Compound & Symmetry & System & Method & Remark & Volume [Å³ per atom] & measured \\
\hline
Ba3Ag2Bi4 & C2/m & - & PET-MAD-S 1.6 (machine-learned potential) & - & 35.7 & - \\
Sr$_{2}$Ni$_{3}$Sb$_{4}$ & P-4m2 & - & DFT-r2SCAN & - & 23.2 & - \\
BiF3 & P63/mmc & at 7.5 GPa & DFT-HSE06 & - & 12.3 & BiF3 (Fm-3m) at ambient pressure: volume = 12.10 Å³/atom (295 K, diffraction) \\
TaCo & Pm-3m & - & DFT-PBEsol & not the ground state & 14.0 & - \\
Mn$_{3}$Co & I4/mmm & - & PET-OMat-S (machine-learned potential) & - & 11.1 & - \\
W$_{2}$MnRu$_{3}$ & P4/mmm & - & WC & not the ground state & 13.8 & - \\
CF$_{4}$ & C2/c & - & HSE06+D3 & - & 13.4 & volume = 13.32 Å³/atom (diffraction) \\
MnNi6 & C2/m & - & MEAM (force field) & - & 11.1 & - \\
rorisite (CaFCl) & - & - & DFT-HSE06 & - & 17.4 & volume = 17.23 Å³/atom (diffraction) \\
gray As & - & -1% uniaxial strain along [1-100] & vdW-DF3-opt2 & - & 22.1 & unstrained As (R-3m): volume = 21.53 Å³/atom (diffraction) \\
Na$_{3}$Zn & Fm-3m & - & DFT-PBEsol & - & 27.1 & - \\
CaPb$_{3}$ & Pm-3m & -2% biaxial strain in the (001) plane & DFT (LDA) & - & 27.1 & unstrained CaPb3 (Pm-3m): volume = 29.25 Å³/atom (diffraction) \\
Na2LiGaF6 & Fm-3m & - & PET-MAD-S 1.6 (machine-learned potential) & - & 11.2 & - \\
CaC$_{2}$ & I4/mmm & at 4 GPa & PBEsol+D3(BJ) & - & 14.1 & CaC2 (P-1) at ambient pressure: volume = 16.32 Å³/atom (diffraction) \\
Au3Sn4 & R-3m & - & SevenNet-l3i5 (machine-learned potential) & - & 25.0 & - \\
columbite CaNb$_{2}$O$_{6}$ & - & - & MACE-MPA-0 (machine-learned potential) & - & 13.2 & volume = 12.41 Å³/atom (diffraction) \\